| crystal | symmetry | system | functional | calculated smallest direct gap [eV] | measured |
|---|---|---|---|---|---|
| alpha-cristobalite SiO2 | P4_12_12 | -0.5% uniaxial deformation along [001] | PBE | 5.508 | unstrained SiO2 (P42/mnm): optical gap = 8.75 eV (single crystal, 290 K, optical absorption threshold) |
| ordered Ga0.5Al0.5As0.5P0.5 | Pm | - | GW (G₀W₀@PBE) | 1.954 | - |